Computed values

Crystal & Symmetry & Case & Method & Remark & Result & lab value \\
\hline
InAlP$_2$ & Pmm2 & neutral missing P atom (site 5 of 6), supercell size: 24 atoms & HSE06 hybrid DFT & - & calculated maximum bandgap in the neighbourhood of the Fermi energy 0.982 eV; calculated occupied-unoccupied gap 0.000 eV & Al0.5In0.5P (alloy, F-43m): smallest direct gap = 2.69 eV (film, 5 K) \\
TaAlB & Cmcm & (100)-oriented surface, slab thickness = 4.9 Å & DFT (PBEsol) & - & surface formation energy 3.00 J/m2 & - \\
kingstonite (Rh3S4) & C2/m & - & vdW-DF-C09 & - & near-Fermi-level density of states (DOS, window half-width ≈ 0.4 eV) 0.291 states/eV per atom & - \\
PdNiCuIn$_2$ & P3m1 & neutral In-on-Pd antisite defect, supercell size: 30 atoms & DFT (PBEsol) & - & near-Fermi-level density of states (DOS, window half-width ≈ 0.4 eV) 0.468 states/eV per atom & - \\
CdGa$_2$SiAs$_4$ & I$\bar{4}$2m & - & PET-OMat-S (machine-learned potential) & - & bulk modulus B$_0$ 58 GPa & - \\
CoMoP$_2$ & P6$_3$/mmc & - & r2SCAN meta-GGA & - & unit-cell edge length a 3.293 Å; unit-cell parameter c 11.12 Å & - \\
MnSb2O6 & P-31m & - & LDA+SOC & doubtful & calculated maximum bandgap in the neighbourhood of the Fermi energy 0.380 eV & MnSb2O6 (P321): band gap = 1.78 eV (nanostructure, photoacoustic spectroscopy) \\
Zn$_2$AlNO$_2$ & Cmc2$_1$ & - & GW (G0W0 from PBEsol) & - & calculated direct band gap 3.300 eV & - \\
YAgS$_2$ & P3m1 & - & r2SCAN meta-GGA & - & elastic stiffness c44 6.40 GPa; isotropic Poisson ratio (VRH) 0.384; isotropic aggregate V$_P$ 4.352 km/s; transverse elastic wave velocity in the polycrystal 1.889 km/s; θ$_D$ from elastic constants 222.2 K & - \\
TiV$_3$In$_2$C$_2$ & P3m1 & - & r2SCAN meta-GGA & - & near-Fermi-level density of states (DOS, window half-width ≈ 0.4 eV) 0.590 states/eV per atom & - \\
La$_3$Cu$_2$Zn & P4/mmm & (110)-oriented surface, slab thickness = 10.3 Å & HISS & - & calculated VBM–CBM gap 0.00 eV & - \\
Pt$_3$Zn$_2$ & R$\bar{3}$m & (10$\bar{1}$1)-oriented surface, slab thickness = 7.3 Å & BEEF-vdW & - & electron work function 5.07 eV & - \\
In6N2P3Sb & Pm & Te substituting for P (site 2 of 3), 1 in 6 & r2SCAN meta-GGA & - & near-Fermi-level density of states (DOS, window half-width ≈ 0.4 eV) 0.140 states/eV per atom & - \\
Mg2Cd6S3Se5 & Cm & - & r2SCAN+D3(BJ)-ATM & - & calculated maximum bandgap in the neighbourhood of the Fermi energy 1.493 eV; calculated occupied-unoccupied gap 1.493 eV & - \\
Mn$_2$Rh$_3$Si & Cmmm & - & r2SCAN+SOC & - & near-Fermi-level density of states (DOS, window half-width ≈ 0.4 eV) 0.292 states/eV per atom; largest atomic spin magnetic moment 3.983 μ_B; maximum absolute local orbital moment 0.010 μ_B & - \\
monoclinic Al4TeSeS2 & Cm & - & rev-vdW-DF2 & - & calculated VBM–CBM gap 1.12 eV & - \\
Au$_3$Ag$_2$In & Pmmn & (100)-oriented surface, slab thickness = 7.2 Å & PET-MAD-S 1.6 (machine-learned potential) & - & surface formation energy 0.75 J/m2 & - \\
SrPd & C2/m & - & r2SCAN meta-GGA & - & near-Fermi-level density of states (DOS, window half-width ≈ 0.4 eV) 0.607 states/eV per atom & - \\
SrMgAg & Pnma & (100) surface, 7.7 Å film & r2SCAN meta-GGA & - & surface formation energy 0.70 J/m2 & - \\
ScAsS$_3$ & Pnma & Sn substitutional on As, site fraction 1/8 & PET-OMat-S (machine-learned potential) & doubtful: it includes the strain energy of another functional's geometry & substitution energy -0.34 eV & - \\
In7AlP8 & Fmm2 & neutral P-on-In antisite (site 1 of 3), 32-atom cell, from the pure elements & r2SCAN meta-GGA & - & energy of formation 2.76 eV & - \\
HfPt$_2$S$_2$Se$_4$ & C2/m & - & rVV10 & doubtful & average electron effective mass 0.64 m0 & - \\
YTe$_2$ & P4/nmm & neutral N interstitial, supercell size: 24 atoms & HSE03 & doubtful & near-Fermi-level density of states (DOS, window half-width ≈ 0.4 eV) 0.325 states/eV per atom & - \\
MgFeCr$_3$AlO$_8$ & R3m & F substitutional on O (next to 3 Cr and 1 Fe), site fraction 1/16 & r2SCAN meta-GGA & not the ground state & cell spin magnetic moment 25.08 μ_B & - \\
TiRh2Si & I4/mmm & - & DFT (PBEsol) & - & mean atomic volume 13.4 A^3/atom & - \\
HfTaSe$_2$Te$_2$ & P2/m & - & rMGGAC & - & calculated VBM–CBM gap 0.00 eV & - \\
ScSnTe & P4/nmm & - & r2SCAN+SOC & - & mean atomic volume 25.3 A^3/atom & - \\
SrCa$_3$Cu$_4$ & P3m1 & Sc substitutional on Ca (site 3 of 3), site fraction 1/12 & HSE06 hybrid DFT & - & substitution energy 0.53 eV & - \\
Ca$_2$AgIn & Pmma & - & r2SCAN meta-GGA & doubtful & near-Fermi-level density of states (DOS, window half-width ≈ 0.2 eV) 0.580 states/eV per atom & - \\
Mg$_3$Sc$_3$CuGe$_2$ & P$\bar{6}$2m & (10$\bar{1}$0)-oriented surface, slab thickness = 6.0 Å & r2SCAN meta-GGA & - & average nearest-neighbor distance ⟨d$_{NN}$⟩ 2.680 Å; slab thickness between the outermost nuclei 4.676 Å; minimum distance between any two atoms 2.605 Å & - \\
CdZn$_3$Se$_2$Te$_2$ & Cm & (010)-oriented surface, slab thickness = 10.5 Å & DFT (PBEsol) & - & calculated VBM–CBM gap 1.56 eV & - \\
CuO$_2$Br & R$\bar{3}$m & (11$\bar{2}$0)-oriented surface, slab thickness = 4.7 Å & DFT-LDA & - & net magnetization 0.00 μ_B/atom & - \\